Task: estimate the r²SCAN+rVV10 result for BaSr2SnSeS3 (Cm).
Answer: magnetization M 0.00 Bohr magnetons per atom

Q: What does DFT (LDA) give for Cu6GeAs (Fm-3m)?
A: The heat of formation is 0.02 eV/atom.

Task: estimate the DFT-r2SCAN result for Zr2Nb (P-3m1).
Answer: shear modulus G 23 GPa and elastic modulus (E) 65 GPa

Q: What does DFT-r2SCAN give for full-Heusler YPd2Sb?
A: The calculated bandgap is 0.00 eV.

Task: estimate the DFT-r2SCAN result for the (11-2) surface of Li3MgGeP3 (Cm).
Answer: γ_surf 0.66 J m⁻²

Task: estimate the perturbation theory (r²SCAN) result for Lu3YC3 (R3c) (temperature: 600, bands: hse06, carriers: holes, doping: 19).
Answer: high-frequency dielectric constant ε_∞ used in the AMSET calculation 13.9

Task: estimate the r²SCAN+rVV10 result for Zn12GaAl3Sb8Te10 (100) (P1).
Answer: γ_surf 0.76 J m⁻²

Q: What does HSE06, on the structure from r²SCAN+rVV10, of the electrons alone, at long wavelengths give for PbSeO3 (R3m)?
A: The birefringence at the HSE06 level is 0.158 and the refractive index from the HSE06 hybrid functional is 2.045.
Measurements on PbSeO3 (P21/m) find a refractive index of 2.14 (mineral optics).

Q: What does r²SCAN+rVV10 with independent particles and HSE06's gap, at long wavelengths give for LiCu4B10C10N10I5 (P1) (gap: HSE06, wavelength: 589, thickness: 500)?
A: The n(0) (IPA) is 2.48 and the long-wavelength birefringence in the independent-particle approximation is 0.892.

Q: What does DFT-r2SCAN give for Lu2PdSi3 (P63/mmc)?
A: The average Pd 3d5/2 screening shift is 0.74 eV.

Q: What does DFT-r2SCAN give for Ta6O (Fddd)?
A: The shear modulus G is 84 GPa and the elastic modulus (E) is 225 GPa.

Q: What does r²SCAN+rVV10 give for the (021) surface of ThTe2S (Cmcm)?
A: The γ_surf is 0.24 J m⁻².